First-principles data

Crystal, Space group, System, Method, Remark, Volume [Å³ per atom], expt.
SrCu2SiS4, I-4, -, GGA-PBEsol, -, 20.6, -
monoclinic ordered AgSnSi0.5Ge0.5Se4, C2, under biaxial strain of -1% in the (010) plane, CHGNet 0.3.0 (machine-learned potential), doubtful: it relaxed to a cell whose proportions differ from the given one's by over 8%, 28.2, -
rhombohedral TiSe2, R-3m, at a pressure of 8 GPa, HSE06+D3(BJ), -, 19.5, TiSe2 (P-3m1) at ambient pressure: volume = 21.60 Å³/atom (diffraction)
La6FeBi2, P-62m, -, HSE, doubtful, 34.1, -